First-principles data

- c-boron phosphide, under 6 GPa: GW (G0W0@PBE) theoretical band gap 1.91 eV [measured: BP (F-43m) at ambient pressure: band gap = 2.0 eV (300 K)]
- hexagonal lithium peroxide: HSE06@PBE theoretical band gap 4.42 eV [measured: optical gap = 3.0 eV (powder, 295 K, UV/Vis diffuse reflectance)]
- CdZnSSe [P3m1]: GGA-PBE theoretical band gap 0.70 eV [measured: Cd0.5Zn0.5S0.5Se0.5 (wurtzite, P63mc): band gap = 2.43 eV (film, 300 K, optical transmission)]
- VNb<sub>2</sub>CN<sub>2</sub> [I4/mmm], lattice fixed to that of ZrNb<sub>2</sub>CN<sub>2</sub>: GGA-PBEsol theoretical band gap 0.00 eV
- lanthanum dialuminide [Fd-3m], lattice fixed to that of CaAl<sub>2</sub>: GGA-PBEsol theoretical band gap 0.00 eV [measured: unstrained LaAl2 (Fd-3m): band gap = 0 eV (a metal, no gap)]
- cubic sodium selenoantimonate [I-43m], +0.5% (001) biaxial strain: revPBE theoretical band gap 0.90 eV
- ordered AlP<sub>0.5</sub>Sb<sub>0.5</sub> [P-4m2], under 4 GPa: PBE0@PBE theoretical band gap 1.70 eV
- Ca<sub>3</sub>NSb [Pm-3m], [001] axis strained uniaxially by +1.2%: GGA-PBE theoretical band gap 0.36 eV